Simulation summary

Q: What does DFT (r2SCAN) give for rutile FeF2 (space group P42/mnm)?
A: The mean atomic volume is 12.0 Å^3/atom.
Experiment gives it a volume of 12.17 Å³/atom (diffraction).

Task: estimate the DFT (r2SCAN) result for the vanadium rhodium iridium carbide V₃₆Rh₁₇IrC₁₈ (space group P6̄m2, #187).
Answer: mean atomic volume 11.4 Å^3/atom

Q: What does r²SCAN+U give for Li7W5O16 (space group P1)?
A: The mean atomic volume is 10.7 Å^3/atom.

Q: What does DFT (r2SCAN) give for Lu₈Y₇MoO₁₈(O₂)₇ (space group Cm, #8)?
A: The mean atomic volume is 12.4 Å^3/atom.